Calculated properties

PrB2O4Cl in P-1, #2 by r2SCAN => volume 13 Å³/atom [experimental value: volume 13.12 Å³/atom (diffraction)]
La3SbO3 in C2/m by r²SCANh => net spin moment 0.0 μB/atom
FeSc4Al3O12 in P-6m2, #187 by r²SCAN+U => energy gain of the lowest magnetic state found (collinear or noncollinear) over the trial's own order 19.3 meV per magnetic atom, noncollinear stabilization energy with the crystal structure held fixed 22.6 meV per magnetic atom, angle between moments on the nearest non-collinearly aligned neighbours 120 deg, noncollinear (NCL) energy gain ΔE vs. the lowest collinear (CL) state 19.3 meV per magnetic atom, energy lowering from the most stable planar or collinear to a non-coplanar spin structure 0.0 meV per magnetic atom, stabilisation of the most favourable collinear or non-collinear magnetic structure with respect to FM 273 meV per magnetic atom
SrCrO3 in P1 by r²SCAN+U => volumetric mass density 5.27 g cm⁻³
Rb2AgAuI6 in P21, #4 by r²SCAN+rVV10 => volume 39 Å³/atom
KCdP in P-6m2, #187, element: K by PBEsol, harmonic => lowest zone-centre optic phonon wavenumber calculated with PBEsol (negative when imaginary) 91 cm^-1, PBEsol maximum zone-center phonon frequency without the nonanalytic term 280 cm^-1, lowest cell-doubling zone-boundary phonon frequency from PBEsol (imaginary frequencies given as negative) 40 cm^-1, GGA-PBEsol frequency of the leading phonon instability (negative, 0 if absent) 0 cm^-1, highest phonon frequency calculated with PBEsol 330 cm^-1, average phonon frequency (PBEsol) 139 cm^-1
Tl3ScF6 in C2/c, #15 by r2SCAN => volume 19 Å³/atom
Pd7Se2 in P21/c, #14 by PBE => net spin moment 0.0 μB/atom